Calculated properties

At the PET-OMat-S (machine-learned potential) level, Fe2CoNi in P-6m2 shows a frequency of the lowest Γ-point optical mode (negative values denote imaginary frequencies) of 105.6 cm⁻¹. In experiments on MoO3 (orthorhombic alpha-MoO3, Pnma), the smallest direct gap is 3.2 eV (nanostructure, diffuse reflectance spectroscopy). According to HSE06@PBE, orthorhombic MoO$_{3}$ (+1% uniaxial strain along [100]) has a calculated direct gap E$_{g}$,dir of 4.244 eV.